PBE+D3(BJ) run on InGaS2 (space group R3m) finished: cell volume per atom = 24 A^3/atom
PBEsol run on cubic ScB12 finished: cell volume per atom = 8 A^3/atom; vs measured: volume = 7.80 Å³/atom (diffraction)
r²SCAN+D3(BJ) run on ordered MgS0.75Te0.25 (space group Pm) finished: cell volume per atom = 25 A^3/atom
PET-OMAD-S (machine-learned potential) run on CdBeSeTe (space group P3m1) finished: cell volume per atom = 25 A^3/atom
PET-OMAD-S (machine-learned potential) run on ordered Cd0.2Zn0.8Te (space group I-4m2) finished: cell volume per atom = 29 A^3/atom
LDA run on ordered Si0.625Ge0.375 (space group P-43m) finished: cell volume per atom = 21 A^3/atom
LDA run on intermetallic RuCoAl2 (space group P21) finished: cell volume per atom = 12 A^3/atom
PBEsol run on ordered Zr0.5Ti0.5N (space group P4/mmm) finished: cell volume per atom = 11 A^3/atom
r2SCAN run on In3NP2 (space group P3m1) finished: cell volume per atom = 22 A^3/atom
rigid-ion Morse (force field) run on MgZn3Sn2O8 (space group Pm) finished: cell volume per atom = 11 A^3/atom
PBEsol+D3(BJ) run on Sn2GeSe6 (space group P-31m) finished: cell volume per atom = 23 A^3/atom
r2SCAN run on Sc3BTl (space group Pm-3m) finished: cell volume per atom = 21 A^3/atom; vs measured: volume = 18.47 Å³/atom (diffraction)
PET-OMat-S (machine-learned potential) run on Cd2SSe (space group R3m) finished: cell volume per atom = 28 A^3/atom
GFN1-xTB (tight binding) run on Si8GeC7 (space group Pm) finished: cell volume per atom = 13 A^3/atom
PBEsol run on cubic K2SiF6 (space group Fm-3m) finished: cell volume per atom = 15 A^3/atom; vs measured: volume = 14.95 Å³/atom (298 K, diffraction)
LDA run on TaN (tantalum nitride) (space group P63/mmc) finished: cell volume per atom = 10 A^3/atom; vs measured: volume = 9.89 Å³/atom (diffraction)
PBEsol run on ordered Cd0.5Zn0.5Te (space group R3m) finished: cell volume per atom = 31 A^3/atom
PET-OMat-S (machine-learned potential) run on FeAl2F9 (iron aluminum fluoride) (space group P-3m1) finished: cell volume per atom = 13 A^3/atom
GFN1-xTB (tight binding) run on ordered Sn0.2Ge0.8C (space group F222) finished: cell volume per atom = 13 A^3/atom
PBE run on ordered Ga0.5Al1.5BAs3 (space group P1) finished: cell volume per atom = 20 A^3/atom
LDA+U run on ordered PbZr0.5Ti0.5O3 (space group P4mm) finished: cell volume per atom = 13 A^3/atom
PBEsol run on In2Al2AsP2Sb (space group Pm) finished: cell volume per atom = 26 A^3/atom
BLYP run on ordered ZnInSe1.5S0.5 (space group P4/mmm) finished: cell volume per atom = 24 A^3/atom
SevenNet-0 (machine-learned potential) run on TiO2 (titanium oxide) (space group P6222) finished: cell volume per atom = 20 A^3/atom; vs measured: TiO2 (P42/mnm): volume = 10.41 Å³/atom (diffraction)
PW91 run on ordered CdTe0.5Se0.5 (space group P-4m2) finished: cell volume per atom = 32 A^3/atom
LDA run on HfPtSSe3 (space group Pm) finished: cell volume per atom = 21 A^3/atom
PET-OMAD-S+D3(BJ) (machine-learned potential) run on In4Ga4As3P5 (space group Amm2) finished: cell volume per atom = 23 A^3/atom
LDA run on MoIrCuAl6 (space group I4mm) finished: cell volume per atom = 16 A^3/atom
r2SCAN run on intermetallic TiVZn6 (space group P4/mmm) finished: cell volume per atom = 14 A^3/atom
PET-OMat-S (machine-learned potential) run on Zr2CN (space group P4/mmm) finished: cell volume per atom = 13 A^3/atom
r2SCAN run on ordered Sc0.75Al0.25N (space group C2/m) finished: cell volume per atom = 11 A^3/atom
PBE run on ordered In0.5Ga0.25Al0.25P0.5As0.5 (space group Pm) finished: cell volume per atom = 25 A^3/atom